Computed values

We ran r²SCAN+rVV10 on ZrTeSe4 [No. 10] and found that its r.m.s. amplitude of vibration of zirconium parallel to the a axis at 298 K is 0.138 Å, its rms displacement u_rms of Zr along [010] at T = 298 K is 0.095 Å, its rms displacement of Zr along c at 298 K is 0.104 Å, its r.m.s. amplitude of vibration of tellurium parallel to the a axis at 298 K is 0.160 Å, its rms displacement u_rms of Te along [010] at T = 298 K is 0.111 Å and its rms displacement of Te along c at 298 K is 0.112 Å.
We ran r²SCAN+SOC on n-type carriers in Na3POS3 (sodium trithiophosphate) [No. 36] and found that its thermopower S with 1e+18 carriers/cm³ at room temperature is -453 μV/K, its thermopower S with 1e+19 carriers/cm³ at room temperature is -260 μV/K, its thermopower S with 1e+20 carriers/cm³ at room temperature is -102 μV/K and its thermopower S with 1e+21 carriers/cm³ at room temperature is -49 μV/K.
We ran r²SCAN+rVV10 on K2NiVS4 [No. 70] (at 300 K) and found that its κ_lat is 0.99 W/mK, its lattice contribution to thermal conductivity in the isotopically pure limit is 1.0 W/mK, its lattice thermal conductivity at a grain size of 100 nm is 0.89 W/mK, its thermal diffusivity of the lattice is 0.63 mm²/s, its C_V per unit volume is 1.58 MJ/(m³ K) and its C_v-weighted anharmonic phonon linewidth as % of frequency is 4.5.
When SrMnPtO6 [No. 149] (at 300 K) is calculated with r²SCAN, the median v_g (heat carriers, highest-κ direction) is 2.0 km/s and the τ_median of heat carriers along the axis of largest κ is 9.1 ps.
When ZnIn2Se4 (zinc indium selenide) [No. 111] (at 300 K) is calculated with r²SCAN+rVV10, the median mean free path of heat-carrying phonons is 62 nm, the thermal-conductivity-weighted median phonon group velocity is 1.7 km/s and the median heat-carrier lifetime is 30 ps.
When NaCaAsO4 [No. 62] is calculated with r²SCAN, the highest polar longitudinal optical phonon frequency is 899 cm^-1.
When scheelite europium(III) vanadate is calculated with r²SCAN, the average on-site IFC (Eu) is 177 N/m, the average on-site IFC (V) is 700 N/m and the average on-site IFC (O) is 218 N/m.
When α-VO(TeO3) [No. 14] (at 300 K) is calculated with r²SCAN+U, the κ_L ∥ a (within one 100 nm grain) is 4.8 W/mK, the grain-interior phonon thermal conductivity parallel to b at 100 nm grain size is 4.0 W/mK and the lattice thermal conductivity along the c axis within a single 100 nm grain is 4.5 W/mK.
We ran r²SCAN+U and HSE06 on MgFeV(P2O7)2 [No. 1] (remark: signs depend on the cell's orientation) and found that its e21 coefficient is -0.17 C m⁻², its e22 coefficient is -0.36 C m⁻², its e23 coefficient is -0.30 C m⁻², its e24 coefficient is 0.02 C m⁻², its e25 coefficient is 0.00 C m⁻² and its e26 coefficient is -0.05 C m⁻².
We ran r²SCAN on the Ti 2p core level of C54 TiGe2 [Fddd] (reference: titanium, in space group 194) and found that its binding energy with respect to E_F is 453.84 eV, its XPS chemical shift is 0.04 eV, its initial-state CLS is 0.00 eV and its screening correction to the initial-state core-level shift is 0.04 eV.
When Sc3C4 [No. 128] (at 300 K) is calculated with r²SCAN, the median mean free path of heat-carrying phonons is 50 nm, the thermal-conductivity-weighted median phonon group velocity is 4.4 km/s and the median heat-carrier lifetime is 10 ps.
When SrMgSi2 [No. 62] is calculated with r²SCAN, the pressure shift rate of the highest-frequency vibrational mode is 8.8 cm-1/GPa, the Grüneisen constant of the highest-frequency vibration is 1.14, the lowest mode Grüneisen parameter γ_i, excluding modes below 50 cm-1 is 0.7 and the B is 57 GPa.
We ran HSE06+SOC on holes in rock-salt MgSe [Fm-3m] and found that its thermopower S with 1e+18 carriers/cm³ at room temperature is 550 μV/K, its thermopower S with 1e+19 carriers/cm³ at room temperature is 354 μV/K, its thermopower S with 1e+20 carriers/cm³ at room temperature is 174 μV/K and its thermopower S with 1e+21 carriers/cm³ at room temperature is 63 μV/K.
We ran r²SCAN+U on FeNbO4 (ferric niobate) [No. 12] (at 600 K) and found that its 50% quantile of the κ_L-weighted phonon frequency distribution for a 100 nm grain size is 91 cm^-1 and its 90% quantile of the κ_L-weighted phonon frequency distribution for a 100 nm grain size is 384 cm^-1.
When oxyapatite (Ca10O(PO4)6) is calculated with HSE06, the high-frequency dielectric constant is 2.70, the index of refraction is 1.64, the refractive index anisotropy (Δn) is 0.002, the R (below E_g) is 0.059 and the optical polarizability is 45.9 Å³ per formula unit. As measured, Ca10O(PO4)6 (voelckerite (apatite group)) has a refractive index of 1.633 (at 589 nm).
We ran r²SCAN on Cu3VSe4 (copper vanadium selenide) [No. 215] (at 600 K) and found that its 50% thermal conductivity accumulation frequency is 41 cm^-1 and its 90% thermal conductivity accumulation frequency is 67 cm^-1.
When the S(2p) photoemission peak of SbS [No. 164] (reference: 2H-TaS2, in space group 194) is calculated with r²SCAN, the binding energy with respect to E_F is 161.73 eV, the XPS chemical shift is 0.92 eV, the initial-state CLS is 1.13 eV and the screening correction to the initial-state core-level shift is -0.21 eV.
We ran r²SCAN on PrPtSb [No. 186] and found that its ρ(300 K) is 58.0 μΩ cm.
We ran r²SCAN on TiP-type HfAs [No. 194] (remark: without LO-TO splitting) and found that its ω_max(Γ) is 246 cm^-1.
When KZn4(BO3)3 [No. 13] (at 300 K) is calculated with r²SCAN, the κ_L ∥ a (within one 100 nm grain) is 0.78 W/mK, the grain-interior phonon thermal conductivity parallel to b at 100 nm grain size is 1.1 W/mK and the lattice thermal conductivity along the c axis within a single 100 nm grain is 0.69 W/mK.
When D022 NbPd3 [No. 139] (at 300 K) is calculated with r²SCAN (remark: metallic, and in good metals electrons carry most of the heat; the lattice part leaves out scattering by electrons, so may be too high), the electronic contribution to the thermal conductivity at room temperature (Wiedemann–Franz law) is 56 W/mK, the κ_lat is 11 W/mK, the lattice contribution to thermal conductivity in the isotopically pure limit is 11 W/mK, the lattice thermal conductivity at a grain size of 100 nm is 8.4 W/mK, the thermal diffusivity of the lattice is 4.1 mm²/s, the C_V per unit volume is 2.59 MJ/(m³ K) and the C_v-weighted anharmonic phonon linewidth as % of frequency is 0.75.
We ran r²SCAN on cupric molybdate-III [No. 2] (at 300 K) and found that its a-axis phonon thermal conductivity κ_ph is 5.6 W/mK, its κ_lat (b axis) is 7.9 W/mK and its lattice thermal conductivity along [001] is 5.0 W/mK.
We ran HSE06+SOC on electrons in BaSrGaGeN [P21/m] and found that its thermopower S with 1e+18 carriers/cm³ at 600 K is 37 μV/K, its thermopower S with 1e+19 carriers/cm³ at 600 K is -324 μV/K, its thermopower S with 1e+20 carriers/cm³ at 600 K is -188 μV/K and its thermopower S with 1e+21 carriers/cm³ at 600 K is -53 μV/K.
We ran r²SCAN+U and HSE06 on ZrV3O9 [No. 9] and found that its maximum longitudinal piezoelectric stress coefficient is 0.26 C m⁻², its largest longitudinal piezoelectric charge coefficient is 4.1 pC/N, its maximum shear piezoelectric coefficient d is 5.8 pC/N, its magnitude of the hydrostatic piezoelectric coefficient d_h is 5.4 pC/N, its maximum longitudinal g coefficient is 32.6 mV m/N and its highest thickness coupling coefficient k_t² is 1.0 %.
We ran r²SCAN+SOC on electrons in Pt2CuIn [P4/mmm] (remark: The undoped crystal's own electrons and holes change the coefficient by 10 μV/K or more up to 10²¹ per cm³ at 300 K, up to 10²¹ at 600 K and up to 10²¹ at 900 K, and the second set's often at heavier doping and lower temperature too. Those values, of which some even have their sign reversed, hang on the overlap, and on giving electrons and holes the same relaxation time) and found that its thermopower S with 1e+18 carriers/cm³ at 900 K is 1 μV/K, its thermopower S with 1e+19 carriers/cm³ at 900 K is 1 μV/K, its thermopower S with 1e+20 carriers/cm³ at 900 K is 1 μV/K and its thermopower S with 1e+21 carriers/cm³ at 900 K is 0 μV/K.
We ran r²SCAN on MoP [P-6m2] and found that its phonon cutoff frequency is 443 cm^-1, its arithmetic mean of the phonon frequencies is 289 cm^-1, its T_D derived from the average phonon frequency is 555 K, its largest frequency gap in the phonon band structure is 21 cm^-1, its zero-point energy is 53.8 meV atom⁻¹ and its gravimetric heat capacity at constant volume (298 K) is 0.331 J/(g K). In experiments on it, the Debye temperature is 573 K (hexagonal WC-type, single crystal, calorimetric, specific heat).
We ran r²SCAN+SOC on CsCl-type TiOs (remark: The undoped crystal's own electrons and holes change the coefficient by 10 μV/K or more up to 10²¹ per cm³ at 300 K, up to 10²¹ at 600 K and up to 10²¹ at 900 K, and the second set's often at heavier doping and lower temperature too. Those values hang on the overlap, and on giving electrons and holes the same relaxation time. HSE06 gives these bands no gap) and found that its undoped Seebeck coefficient α at room temperature (scattering rate ∝ DOS) is 2 μV/K, its undoped Seebeck coefficient α at 600 K (scattering rate ∝ DOS) is 4 μV/K and its undoped Seebeck coefficient α at 900 K (scattering rate ∝ DOS) is 5 μV/K.
We ran HSE06+SOC on n-type carriers in BaAu2P4 [No. 70] and found that its maximum PF/τ at room temperature is 13 ×10¹⁰ W/(m K² s), its maximum PF/τ at 600 K is 37 ×10¹⁰ W/(m K² s) and its maximum PF/τ at 900 K is 57 ×10¹⁰ W/(m K² s).
We ran r²SCAN on BaLa2PdO5 [No. 127] (at 600 K) and found that its 50% quantile of the κ_L-weighted phonon frequency distribution for a 100 nm grain size is 92 cm^-1 and its 90% quantile of the κ_L-weighted phonon frequency distribution for a 100 nm grain size is 374 cm^-1.
We ran r²SCAN on SmRuAsO [No. 129] and found that its rms displacement of Sm along c at 298 K is 0.076 Å, its 298 K rms displacement ⟨u_⊥c²⟩^(1/2) of samarium atoms is 0.071 Å, its rms displacement of Ru along c at 298 K is 0.089 Å, its 298 K rms displacement ⟨u_⊥c²⟩^(1/2) of ruthenium atoms is 0.063 Å, its rms displacement of As along c at 298 K is 0.076 Å and its 298 K rms displacement ⟨u_⊥c²⟩^(1/2) of arsenic atoms is 0.074 Å.
When A15 Mo3Ga is calculated with r²SCAN, the superconducting critical temperature T_c at μ* = 0.10 is 1.5 K and the superconducting critical temperature T_c at μ* = 0.16 is 0.25 K.
We ran r²SCAN+U on Bi3FeO7 [No. 4] (at 600 K) and found that its 50% thermal conductivity accumulation frequency is 35 cm^-1 and its 90% thermal conductivity accumulation frequency is 164 cm^-1.